Ba2InBi5 [I4mm]; HSE06; V/N 34.1 Å³ per atom
Nb3MoRu2 [P4/mmm], under uniaxial strain of -0.75% in the [001] direction; PBEsol; V/N 15.7 Å³ per atom
Cu4In3Bi [Cm]; PET-MAD-S 1.6 (machine-learned potential); V/N 19.1 Å³ per atom
BiTaO4 [P2/c]; PBEsol; V/N 13.2 Å³ per atom; vs experimental value: BiTaO4 (Pnna): volume = 13.72 Å³/atom (diffraction)
CoPd2Zn [P4mm], (001) biaxial strain, ε = +1.5%; r²SCAN; V/N 13.6 Å³ per atom
cubic CaRuO3 [Pm-3m]; HSE12s; V/N 11.4 Å³ per atom; vs experimental value: CaRuO3 (Pnma): volume = 11.29 Å³/atom (diffraction)
Ba2Cu2Cd2Te5 [P1], P1 configuration, 56% heteroatomic pairs; SevenNet-l3i5 (machine-learned potential); V/N 32.8 Å³ per atom
HfIrSi [Pnma]; PBEsol; V/N 15.5 Å³ per atom